Computed values

According to PET-OMAD-S (machine-learned potential), tetragonal ZrTiN₂ (P4/mmm) has a volume of 10.7 Å³/atom.

According to PBE+D3(BJ), monoclinic In₄TeSeS₂ (Cm) has a volume of 29.5 Å³/atom.

According to PET-OMat-S (machine-learned potential), trigonal SnSi₃ (P3m1) has a volume of 23.9 Å³/atom.

At the PBEsol level, hexagonal Y₄SbAsS₃ (P6̄m2) shows a volume of 25.3 Å³/atom.

As measured, Cs2SnCl6 (Fm-3m) has a volume of 30.78 Å³/atom (diffraction). At the PET-OMat-S (machine-learned potential) level, vacancy-ordered double perovskite cesium hexachlorostannate shows a volume of 34.6 Å³/atom.

According to r2SCAN+D3(BJ), HfZr2TiSe8 (P2/m) has a volume of 24.5 Å³/atom.

According to LDA, trigonal Sc₂Ge₂S₅ (P3̄m1) has a volume of 19.4 Å³/atom.

At the PBE+D3(BJ) level, tetragonal Li₂HgI₄ (P4̄2m) shows a volume of 35.0 Å³/atom.

In the lab, LuAu (Pm-3m) shows a volume of 21.35 Å³/atom (diffraction). At the PET-MAD-S 1.6 (machine-learned potential) level, B2 LuAu shows a volume of 21.3 Å³/atom.

At the PBE level, trigonal Y₃LuAl₂O₉ (P31m) shows a volume of 12.9 Å³/atom.

According to PBEsol, trigonal CdHgTe₂ (P3m1) has a volume of 34.4 Å³/atom.

According to PBE, monoclinic W₂TeCrO₁₂ (Pm) has a volume of 13.7 Å³/atom.

According to MACE-MPA-0+D3(BJ) (machine-learned potential), monoclinic Sb₄S₃Te₂Se (Pm) has a volume of 27.8 Å³/atom.

At the SevenNet-0 (machine-learned potential) level, orthorhombic SnGeO₄ (Cmmm) shows a volume of 11.1 Å³/atom.

At the PET-OMAD-S (machine-learned potential) level, MoCoNiCu (I-4m2) shows a volume of 11.6 Å³/atom.

According to SevenNet-l3i5+D3(BJ) (machine-learned potential), trigonal InGa₂Al₃N₆ (P31m) has a volume of 11.6 Å³/atom.

At the PET-OMat-S+D3(BJ) (machine-learned potential) level, Ga2TeSe (P3m1) shows a volume of 27.1 Å³/atom.

At the PBE+D3(BJ) level, SnGeS4 (I41/a) shows a volume of 23.8 Å³/atom.

At the PET-OMat-S (machine-learned potential) level, monoclinic Sc₄YN₅ (C2/m) shows a volume of 12.2 Å³/atom.

According to MACE-MPA-0 (machine-learned potential), triclinic Ba₄SiGe₃O₁₂ (P1) has a volume of 17.5 Å³/atom.

According to MACE-MPA-0 (machine-learned potential), rhombohedral ScAl₃O₆ (R3) has a volume of 9.4 Å³/atom.

At the SevenNet-l3i5 (machine-learned potential) level, rhombohedral Ba₃Mg₂ZnB₃O₉F₃ (R3) shows a volume of 14.1 Å³/atom.

According to r²SCAN, cubic PaSO (F4̄3m) has a volume of 18.2 Å³/atom.

According to rigid-ion Morse (force field), MgZn4O5 (I4/mmm) has a volume of 9.1 Å³/atom.